{"compound": "stannite-type SnCdCu2Se4", "system": "P = 2 GPa", "expt.": "SnCdCu2Se4 (stannite, I-42m) at ambient pressure: band gap 0.94 eV (300 K, direct, average or recommended value)", "method": "HSE06 hybrid DFT", "theoretical VBM–CBM gap [eV]": 0.37}
{"compound": "rhombohedral CuAg2Co", "space_group": "R3m, #160", "system": "uniaxially strained by -3% along [0001]", "method": "TPSS", "magnetic moment per atom [μB/atom]": 0.43}
{"compound": "trigonal Zn3CdS2Se2", "space_group": "P3m1, #156", "system": "P = 8 GPa", "method": "DFT (PBE)", "relative volume change [%]": -10.43}
{"compound": "cassiterite (SnO2)", "expt.": "band gap 3.6 eV (300 K, optical)", "method": "GW (G0W0@PBE)", "theoretical VBM–CBM gap [eV]": 2.44}
{"compound": "tetragonal NbAlO4", "space_group": "P-4m2, #115", "system": "P = 20 GPa", "method": "optB86b-vdW", "remark": "doubtful", "reciprocal of the direction-averaged inverse hole effective mass [m_0]": 1.182}
{"compound": "cubic TiNiPr2O6", "space_group": "Fm-3m, #225", "system": "P = 8 GPa", "method": "DFT (PBEsol)", "magnetic moment per atom [μB/atom]": 0.44}
{"compound": "orthorhombic ordered Ta0.5Nb0.5P", "space_group": "Imm2, #44", "system": "+4.5% strain along [010], no Poisson relaxation", "method": "DFT (PBEsol)", "strain energy per atom [meV per atom]": 32.02, "uniaxial stress (tension positive) [GPa]": 14.30}
{"compound": "rhombohedral WSiC2", "space_group": "R3m, #160", "system": "uniaxially strained by +2.25% along [0001]", "method": "DFT (PBEsol)", "density of states N(E) averaged over approximately E_F ± 0.2 eV [states/eV per atom]": 0.404, "Fermi-surface average of v_F [10⁵ m/s]": 3.409}
{"compound": "KLiTe2", "space_group": "P63/mmc", "system": "at 1.5 GPa", "method": "DFT (PBEsol)", "volume per atom [Å^3/atom]": 31.6}
{"compound": "trigonal GeBiSb3Te7", "space_group": "P3m1, #156", "system": "biaxially strained by -2.4% in the (0001) plane", "method": "rev-vdW-DF2", "volume per atom [Å^3/atom]": 31.4}
{"compound": "hexagonal Pb3La5", "space_group": "P63/mcm, #193", "system": "in the unit cell of La5Sn3", "method": "DFT (PBEsol)", "density of states N(E) averaged over approximately E_F ± 0.4 eV [states/eV per atom]": 1.086}
{"compound": "rhombohedral AlGa2InO6", "space_group": "R3, #146", "system": "biaxially strained by -1% in the (0001) plane", "method": "PBE+D3", "theoretical VBM–CBM gap [eV]": 2.49}